crystal  space group  case  functional  remark  net magnetization [μB/atom]  measured
rhombohedral dysprosium oxyfluoride  -  (0001) face, film thickness 12.6 Å  PBEsol+SOC  -  1.6  -
barium manganese tungsten oxide BaMnWO6  P312  (11-20) face, film thickness 7.6 Å  DFT (r2SCAN)  -  0.3  -
intermetallic PtNi3  R-3m  (10-10) face, film thickness 6.0 Å  DFT (r2SCAN)  -  0.7  -
HNiOCl  R3m  (010) face, film thickness 4.9 Å  DFT (r2SCAN)  -  0.5  -
yttrium iron fluoride YFeF6  C2/m  free-standing 2D crystal, layer count 1  rVV10  -  0.6  -
manganese iron nickel arsenide Mn8FeNi3As4  P-43m  -  optPBE-vdW  -  1.0  -
intermetallic Co4NiCu2  R3m  (11-20) face, film thickness 4.9 Å  DFT (r2SCAN)  -  1.2  -
Tl2MnSnCl6  R-3  (11-20) surface, 3.7 Å film  PBEsol+SOC  not the ground state  0.5  -
intermetallic Fe3Ni2  Pmna  -  DFT (r2SCAN)  -  2.0  Fe0.6Ni0.4 (alloy, Fm-3m): saturation moment per atom = 1.673 μB (5 K, SQUID magnetometry)
intermetallic VPd6Au2  C2/m  -  DFT-LDA  -  0.1  -
iron germanide Fe3Ge  Pm-3m  -  r2SCAN+rVV10  -  1.9  saturation moment per atom = 1.65 μB (cubic L1_2 (ε1), 0 K)
intermetallic VPd3  -  (111) slab, ≈11-Å-thick layer  hybrid DFT (HSE06)  -  0.5  -
Mn2GeI6  P-31m  -  DFT-LDA  not the ground state  1.1  -
intermetallic Rh3Co2Ru2Ti  Pmm2  -  DFT (r2SCAN)  -  0.5  -
MnFe4  R-3m  -  WC  -  1.9  -
ilmenite-type sodium manganese trichloride  -  (0001) face, film thickness 12.3 Å  HSE03  -  1.0  -